C8H4Cl2S8 (C2/m): calculated and measured properties

### Volume
| source | value | notes |
|---|---|---|
| r2SCAN+rVV10 | 15.36 Å³/atom | calculated |
| measured | 16.97 Å³/atom | 293 K, diffraction |